We ran PBEsol on Co2Cu3Al2 (R3m, #160) and found that its lattice parameter along the a axis is 2.609 Å, its c is 42.68 Å, its density ρ is 7.174 g/cm3, its mean nearest-neighbour distance is 2.504 Å, its shortest Co–neighbor distance in the first coordination shell is 2.426 Å and its longest Co bond length in the first coordination shell is 2.609 Å.
When Cd4GeSiO8 (I-4, #82) is calculated with r²SCAN, the effective mass of electrons is 0.28 m_e.
In experiments on unstrained ScN (Fm-3m), the volume is 10.94 Å³/atom (diffraction). When rock-salt ScN (Fm-3m) (-1.2% uniaxial strain along [110]) is calculated with PBEsol, the volume per atom is 11.0 A^3/atom.
We ran PBE0 on ordered Si0.5Ge0.5 (Ama2, #40) (+3% [001]/[010] shear strain) and found that its calculated minimum vertical band gap is 1.571 eV.
When CaCdF4 (Cmmm, #65) is calculated with PBEsol, the formation enthalpy is -3.00 eV atom⁻¹.
We ran WC on Mo3Fe3Ga2C2 (P-4m2, #115) and found that its near-Fermi-level density of states (DOS, window half-width ≈ 0.2 eV) is 0.841 states/eV per atom, its spin polarisation near the Fermi level is -25.23 % and its highest spin moment of any atom is 1.736 μB.
As measured, unstrained HfTiO4 (Pbcn) has a density of 7.21 g/cm³. When HfTiO4 (P2/c) (-1% uniaxial strain along [001]) is calculated with PBE, the lattice parameter along the a axis is 4.795 Å, the b-axis lattice constant is 5.621 Å, the c is 5.030 Å, the density ρ is 7.119 g/cm3, the mean nearest-neighbour distance is 1.940 Å and the shortest Ti–neighbor distance in the first coordination shell is 1.896 Å.
We ran PBE on Sn4PbGeSe6 (C2/m, #12) (remark: doubtful: it includes the strain energy of another functional's geometry) and found that its formation enthalpy is -0.41 eV atom⁻¹.
When Cu2CdSnO4 (P-3m1, #164) (+0.8% equibiaxial strain in (11-20)) is calculated with r²SCAN, the εzz (z normal to the (11-20) plane) is -0.919 %.
We ran PBE0 on MnS (R-3m, #166) and found that its calculated band gap is 3.58 eV.
When Mn2GaAlGe2 (P4mm, #99) (-0.8% equibiaxial strain in (110)) is calculated with PBEsol, the εzz (z normal to the (110) plane) is 0.548 %.
We ran r²SCAN on ordered Sn0.1Si0.4Ge0.5 (I-4, #82) (-1% uniaxial strain parallel to [001]) and found that its calculated minimum vertical band gap is 1.556 eV.
We ran SevenNet-0 (machine-learned potential) on NiPt (R-3m, #166) and found that its volume per atom is 13.5 A^3/atom.
When B2 AuCd (Pm-3m, #221) (+0.8% equibiaxial strain in (001)) is calculated with PET-MAD-S 1.6 (machine-learned potential) (remark: without LO-TO splitting), the highest optical phonon frequency at Γ is 114 1/cm.
When ordered Zr0.25Ti0.75O2 (Pm, #6) is calculated with PBE (remark: doubtful), the effective mass of electrons is 1.82 m_e.
We ran PBE on GeOSe (P2_13, #198) (remark: doubtful) and found that its near-Fermi-level density of states (DOS, window half-width ≈ 0.4 eV) is 0.147 states/eV per atom.